DFT results

According to PET-OMat-S (machine-learned potential), La1 Nb1 O4 (space group No. 141) has an average volume per atom of 16.9 A^3/atom. In experiments on La1 Nb1 O4 (C2/c), the volume is 13.85 Å³/atom (diffraction).